DFT results

Q: What does r²SCAN give for tetragonal Fe$_{4}$CuZn$_{5}$ [P4/mmm, No. 123]?
A: The formation energy per atom is -0.03 eV/atom.

Task: estimate the r²SCAN+rVV10 result for triclinic C$_{14}$H$_{17}$N$_{5}$OS$_{2}$Zn [P-1, No. 2].
Answer: O NQCC (absolute value) 11.8 MHz and highest O NQR frequency 3.20 MHz

Task: estimate the r²SCAN result for tetragonal TaRuRh$_{2}$ [P4/mmm, No. 123] (remark: metallic, and in good metals electrons carry most of the heat).
Answer: κ$_{e}$ (Wiedemann–Franz, 300 K) 70 W m-1 K-1, Pugh ratio (K/G) 1.81, longitudinal sound velocity 6.00 km s⁻¹, S-wave velocity V$_{S}$ 3.39 km s⁻¹, average sound velocity 3.77 km s⁻¹, Debye temperature 461 K and minimum lattice thermal conductivity 1.2 W m-1 K-1

Task: estimate the r²SCAN result for the 119Sn Mössbauer spectrum of BiMnSnO6 [Pc].
Answer: δ$_{IS}$ (Sn, rel. to CaSnO$_{3}$ or SnO$_{2}$) 0.14 mm/s, quadrupole splitting (QS) at the Sn site -0.65 mm/s, principal component of the electric field gradient at the tin site 6.82 ×10²¹ V/m² and tin electric field gradient (EFG) asymmetry parameter 0.95

Q: What does r²SCAN shifted to the HSE06 gap give for hexagonal RbLuO$_{2}$ [P6$_{3}$/mmc, No. 194]?
A: The index of refraction at 589 nm for light polarized perpendicular to the c-axis is 1.91 and the refractive index for 589 nm light polarised parallel to the c-axis is 1.85.

Task: estimate the r²SCAN result for LaTa2Co9 [R-3m].
Answer: magnetic moment per atom 0.00 Bohr magnetons per atom

Task: estimate the r²SCAN result for rhombohedral Ba$_{3}$LaTa$_{3}$O$_{12}$ [R3m, No. 160].
Answer: number of 5d electrons per tantalum atom in filled states 2.4, centre of gravity of the occupied Ta 5d states with respect to the top of the valence band -3.26 eV, number of 2p electrons per oxygen atom in filled states 5.0 and centre of gravity of the occupied O 2p states with respect to the top of the valence band -1.88 eV

Task: estimate the r²SCAN result for LaPd2Al3 [P6/mmm].
Answer: number of 3p electrons per aluminum atom in filled states 2.2 and occupied Al 3p band centre relative to E$_{F}$ -3.11 eV

Task: estimate the r²SCAN+rVV10 result for monoclinic K$_{3}$NaPa$_{2}$Te$_{6}$ [C2/m, No. 12].
Answer: centre of gravity of the occupied Te 5s states with respect to the top of the valence band -10.65 eV, number of 5p electrons per tellurium atom in filled states 4.7 and centre of gravity of the occupied Te 5p states with respect to the top of the valence band -2.23 eV

Task: estimate the r²SCAN+rVV10 result for orthorhombic Tl$_{4}$SeI$_{2}$ [Pbam, No. 55].
Answer: mean Bader basin volume V$_{Bader}$ of Tl 33.1 Å³, mean Bader basin volume V$_{Bader}$ of Se 35.0 Å³ and mean Bader basin volume V$_{Bader}$ of I 46.9 Å³

Task: estimate the r²SCAN result for NaSb(SO4)2 [C2/m].
Answer: average net Bader charge per Na atom 0.91 e, average net Bader charge per Sb atom 2.18 e, average net Bader charge per S atom 4.06 e and average net Bader charge per O atom -1.40 e

Q: What does r²SCAN+U+rVV10 give for triclinic Cs$_{2}$VI$_{4}$Br$_{2}$ [P-1, No. 2]?
A: The magnetic moment per atom is 0.11 Bohr magnetons per atom.

Task: estimate the r²SCAN result for BaIn2F8 [C2/m].
Answer: number of 2p electrons per fluorine atom in filled states 5.7 and centre of gravity of the occupied F 2p states with respect to the top of the valence band -1.64 eV

Q: What does r²SCAN give for LiAcOBr2 [P4/nmm]?
A: The energy separation between the two highest valence bands is 0.00 eV.

Q: What does r²SCAN+rVV10 give for C12H4F6 [C2/c]?
A: The mean atomic volume is 10.2 A^3/atom.
In the lab, it shows a volume of 10.71 Å³/atom (110 K, diffraction).

Q: What does r²SCAN give for tetragonal VPd$_{2}$Pt [P4/mmm, No. 123]?
A: The d$_{NN}$(Pd–Pd) is 2.73 angstrom and the NN V–Pt separation is 2.73 angstrom.

Q: What does r²SCAN give for MgPtAuZn [I-4m2]?
A: The real relative permittivity (n² − k²) at 633 nm is -9.8 and the ε$_{2}$ at 633 nm is 11.

Task: estimate the r²SCAN+U result for La3NiAl2O9 [P-3m1].
Answer: ρλ product along the least favorable axis 573 ×10⁻¹⁶ Ω m² and current spin polarization 100 %

Task: estimate the r²SCAN+rVV10 result for KYNb6Br18 [R3].
Answer: principal component of the electric field gradient at the potassium site 0.184 ×10²¹ V/m², potassium electric field gradient (EFG) asymmetry parameter 0.00, K NQCC (absolute value) 0.269 MHz, highest K NQR frequency 0.134 MHz, principal component of the electric field gradient at the yttrium site -0.21 ×10²¹ V/m² and yttrium electric field gradient (EFG) asymmetry parameter 0.00

Q: What does r²SCAN give for Cu6ZnAl [P-6m2]?
A: The 11 component of the elastic stiffness tensor in Voigt notation is 232 GPa, the 12 component of the elastic stiffness tensor in Voigt notation is 135 GPa, the 13 component of the elastic stiffness tensor in Voigt notation is 86.8 GPa, the 33 component of the elastic stiffness tensor in Voigt notation is 277 GPa and the 44 component of the elastic stiffness tensor in Voigt notation is 46.1 GPa.

Q: What does r²SCAN give for hexagonal Mo$_{2}$Fe$_{3}$Co [P6$_{3}$/mmc, No. 194]?
A: The imaginary part of the interband dielectric function at 0.5 eV is 86, the imaginary part of the interband dielectric function at 0.75 eV is 60, the imaginary part of the interband dielectric function at 1 eV is 43, the imaginary part of the interband dielectric function at 1.25 eV is 36, the imaginary part of the interband dielectric function at 1.5 eV is 40 and the imaginary part of the interband dielectric function at 2 eV is 36.

Q: What does r²SCAN+rVV10 give for Ba2RhCuN [P4/mmm]?
A: The real relative permittivity (n² − k²) at 633 nm is 1.8 and the ε$_{2}$ at 633 nm is 13.

Task: estimate the r²SCAN result for monoclinic Sc$_{2}$Zr$_{3}$NbN$_{6}$ [C2/m, No. 12].
Answer: average net Bader charge per Sc atom 1.80 e, average net Bader charge per Zr atom 2.06 e, average net Bader charge per Nb atom 1.73 e and average net Bader charge per N atom -1.92 e

Q: What does r²SCAN give for tetragonal Sc$_{4}$CuIn$_{3}$ [P4/mmm, No. 123]?
A: The d ln M/d ln V is 0.32 and the bulk modulus −V(∂P/∂V) is 76.0 GPa.